Simulation summary

tetragonal MgPb₃S₂SeTe in I4mm, no. 107, +0.8% uniaxial strain along [110] by CHGNet 0.3.0 (machine-learned potential) => ΔE vs. the undeformed cell 0.096 meV atom⁻¹, uniaxial stress (tension positive) 0.129 GPa
orthorhombic CsO₂Cl in Cmcm, no. 63, -1.5% biaxial strain in the (100) plane by mTASK => average electron effective mass 1.09 mₑ
Pb4Sn3S7 in Imm2, -4.5% uniaxial strain along [100], other dimensions held by r2SCAN => average nearest-neighbor distance 2.862 Å, shortest bond length from Pb to its first coordination sphere 2.892 Å, longest Pb bond length in the first coordination shell 2.957 Å
monoclinic CaGe₄O₉ in C2, no. 5, +1% biaxial strain in the (010) plane, other dimensions held by GW (G0W0@r²SCAN) => calculated band gap 5.63 eV
Ru2Co3Pd2 in C2/m, on the lattice of Fe2Co3Pd2 by PBEsol => average nearest-neighbor distance 2.498 Å, ⟨dNN⟩ (Ru site, 12-fold coordination) 2.565 Å
rhombohedral trisilver arsenate (Ag₃AsO₄) in R3c, no. 161, +0.5% uniaxial strain along [11-20] by LDA (remark: doubtful: the gap is so narrow that the bands may be crossed or inverted) => calculated Eg^dir 0.165 eV; vs observed: unstrained Ag3AsO4 (P-43n): band gap 1.55 eV (powder, diffuse reflectance)
ZrSn3S7Se in R3m by MACE-MPA-0 (machine-learned potential) (remark: without LO-TO splitting) => highest optical phonon frequency at Γ 314 cm-1
tetragonal YPt₂Ge₂ in P4/nmm, no. 129, at 6 GPa by r2SCAN (remark: doubtful: the cell's symmetry or starting geometry may have kept it from a lower structure; without LO-TO splitting) => highest optical phonon frequency at Γ 278 cm-1